[r²SCAN+D3(BJ)-ATM] orthorhombic RbH2OF (Pnma, No. 62), chlorine substituting for fluorine, on 1 of 8 sublattice sites: calculated largest spacing between adjacent energy levels near the Fermi level = 6.011 eV, calculated E_gap (HOMO-LUMO) = 6.011 eV
[HSE06] ilmenite-type TiZnO3 (R-3, No. 148), iridium substituting for titanium, on 1 of 8 sublattice sites: calculated largest spacing between adjacent energy levels near the Fermi level = 1.659 eV, calculated E_gap (HOMO-LUMO) = 1.659 eV, cell spin magnetic moment = 1 μ_B, largest atomic spin magnetic moment = 0.592 μ_B; vs measured: undoped TiZnO3 (R-3): band gap 3.1 eV
[PBEsol] K2NiF4-type Ca2SiO4 (I4/mmm), Er substituting for Ca, 1 in 10: calculated largest spacing between adjacent energy levels near the Fermi level = 0.852 eV, calculated E_gap (HOMO-LUMO) = 0.000 eV
[r²SCAN] triclinic Cd10SSe5Te4 (P1, No. 1): calculated largest spacing between adjacent energy levels near the Fermi level = 0.561 eV, calculated E_gap (HOMO-LUMO) = 0.561 eV
[PBE0-1/3] 3R delafossite CuYO2, bismuth substituting for copper, on 1 of 13 sublattice sites (remark: doubtful): calculated largest spacing between adjacent energy levels near the Fermi level = 2.708 eV; vs measured: undoped CuYO2 (phase not stated): optical gap 3.5 eV
[rSCAN] orthorhombic ZrHfO2Se2 (Pmm2, No. 25), neutral hydrogen interstitial, 24-site supercell: calculated largest spacing between adjacent energy levels near the Fermi level = 1.177 eV, calculated E_gap (HOMO-LUMO) = 0.000 eV
[HSE06] orthorhombic Ga6As5Sb (Pmm2, No. 25): calculated largest spacing between adjacent energy levels near the Fermi level = 0.857 eV, calculated E_gap (HOMO-LUMO) = 0.857 eV
[HSE06] tetragonal AlGaIn2Sb4 (P-4m2, No. 115): calculated largest spacing between adjacent energy levels near the Fermi level = 0.684 eV, calculated E_gap (HOMO-LUMO) = 0.684 eV
[HISS] tetragonal Cd7Se6Te (I-4m2, No. 119): calculated largest spacing between adjacent energy levels near the Fermi level = 1.649 eV, calculated E_gap (HOMO-LUMO) = 1.649 eV
[HSE06] cubic Zn3BeS4 (P-43m, No. 215), neutral copper interstitial, 32-site supercell: calculated largest spacing between adjacent energy levels near the Fermi level = 3.582 eV, calculated E_gap (HOMO-LUMO) = 0.000 eV
[PBE0] trigonal Pb6S3Se2Te (P-3m1, No. 164), neutral missing selenium atom, 36-site supercell: calculated largest spacing between adjacent energy levels near the Fermi level = 1.359 eV, calculated E_gap (HOMO-LUMO) = 1.359 eV
[HSE06] monoclinic AlInN2 (Pm, No. 6), carbon substituting for nitrogen (site 2 of 8), with 12.5% carbon: calculated largest spacing between adjacent energy levels near the Fermi level = 0.317 eV, calculated E_gap (HOMO-LUMO) = 0.000 eV; vs measured: Al0.5In0.5N (alloy, wurtzite, P63mc): optical gap 2.56 eV (film, sputtered on sapphire, degenerate n-type 10^20-10^21 cm-3, Burstein-Moss shifted)
[HSE06] Cd5B3O9F (Cm), neutral Cd vacancy (next to 6 O), 36-atom cell: calculated largest spacing between adjacent energy levels near the Fermi level = 3.007 eV, calculated E_gap (HOMO-LUMO) = 0.000 eV, cell spin magnetic moment = 2 μ_B, largest atomic spin magnetic moment = 0.238 μ_B
[HSE06] Sr4Zn3F14 (P-62m), Cl substituting for F (site 4 of 4), 1 in 28: calculated largest spacing between adjacent energy levels near the Fermi level = 6.922 eV, calculated E_gap (HOMO-LUMO) = 6.922 eV
[DD-r²SCANH] chalcopyrite GaAgSe2, antimony substituting for silver, on 1 of 8 sublattice sites (remark: doubtful): calculated largest spacing between adjacent energy levels near the Fermi level = 0.646 eV; vs measured: undoped GaAgSe2 (I-42d): band gap 1.7 eV (optical absorption edge)
[LDA] SiAs, free-standing 2D crystal: calculated largest spacing between adjacent energy levels near the Fermi level = 1.770 eV, calculated E_gap (HOMO-LUMO) = 1.770 eV
[HSE06+D3(BJ)] trigonal Ga3In3Se5Te (P3m1, No. 156), neutral missing gallium atom (site 1 of 3), 48-site supercell: calculated largest spacing between adjacent energy levels near the Fermi level = 0.793 eV, calculated E_gap (HOMO-LUMO) = 0.000 eV
[HSE03] orthorhombic VLiPO5 (remark: doubtful): calculated largest spacing between adjacent energy levels near the Fermi level = 2.594 eV
[HSE06] diamond-cubic Ge, substitutional lithium dopant, with 1.85% lithium: calculated largest spacing between adjacent energy levels near the Fermi level = 0.251 eV, calculated E_gap (HOMO-LUMO) = 0.000 eV
[DD-RSH-CAM] Rb3KH4 (Pm-3m): calculated largest spacing between adjacent energy levels near the Fermi level = 5.351 eV, calculated E_gap (HOMO-LUMO) = 5.351 eV
[r²SCAN0] tetragonal Al2ZnSe4 (I4_1/amd, No. 141), tellurium substituting for selenium, on 1 of 32 sublattice sites: calculated largest spacing between adjacent energy levels near the Fermi level = 3.193 eV, calculated E_gap (HOMO-LUMO) = 3.193 eV; vs measured: undoped Al2ZnSe4 (I-4): band gap 3.5 eV (single crystal, 298 K)
[HSE06] Sn8GeSi7 (P-4): calculated largest spacing between adjacent energy levels near the Fermi level = 0.645 eV, calculated E_gap (HOMO-LUMO) = 0.645 eV
[HSE06] CdPb3SSe3, neutral selenium-on-sulfur antisite defect in a sheet, 32-site supercell: calculated largest spacing between adjacent energy levels near the Fermi level = 1.664 eV, calculated E_gap (HOMO-LUMO) = 1.664 eV
[DD-r²SCANH] orthorhombic Cd4Mg2SeTe5 (Pmm2, No. 25): calculated largest spacing between adjacent energy levels near the Fermi level = 2.320 eV, calculated E_gap (HOMO-LUMO) = 2.320 eV
[r²SCAN] pyroxene ZnCaGe2O6, silicon substituting for germanium, on 1 of 8 sublattice sites: calculated largest spacing between adjacent energy levels near the Fermi level = 3.431 eV, calculated E_gap (HOMO-LUMO) = 3.431 eV
[HSE06] monoclinic SnGe5 (P2_1, No. 4): calculated largest spacing between adjacent energy levels near the Fermi level = 0.645 eV, calculated E_gap (HOMO-LUMO) = 0.645 eV
[r²SCAN] tetragonal HgNaKTe2 (I-4m2, No. 119), neutral missing potassium atom, 25-site supercell: calculated largest spacing between adjacent energy levels near the Fermi level = 0.667 eV, calculated E_gap (HOMO-LUMO) = 0.000 eV
[HSE06] scheelite-type YVO4 (I41/a), Pb substituting for Y, 1 in 8: calculated largest spacing between adjacent energy levels near the Fermi level = 2.511 eV, calculated E_gap (HOMO-LUMO) = 0.000 eV; vs measured: undoped YVO4 (I41/amd): band gap 3.8 eV
[HISS] SrS2O6, chlorine substituting for sulfur in a sheet, with 7.14% chlorine: calculated largest spacing between adjacent energy levels near the Fermi level = 3.451 eV, calculated E_gap (HOMO-LUMO) = 3.451 eV, cell spin magnetic moment = 1 μ_B, largest atomic spin magnetic moment = 0.146 μ_B
[TASK] orthorhombic CaCsAt3 (Cmcm, No. 63), iodine substituting for astatine (4-fold site), with 8.33% iodine: calculated largest spacing between adjacent energy levels near the Fermi level = 4.820 eV, calculated E_gap (HOMO-LUMO) = 4.820 eV
[r²SCAN0] tetragonal TiSiO4 (P-42_1m, No. 113): calculated largest spacing between adjacent energy levels near the Fermi level = 4.487 eV, calculated E_gap (HOMO-LUMO) = 4.487 eV
[DD-r²SCANH] orthorhombic Rb2P3 (Fmmm, No. 69), neutral missing phosphorus atom (site 2 of 2), 30-site supercell (remark: doubtful): calculated largest spacing between adjacent energy levels near the Fermi level = 1.331 eV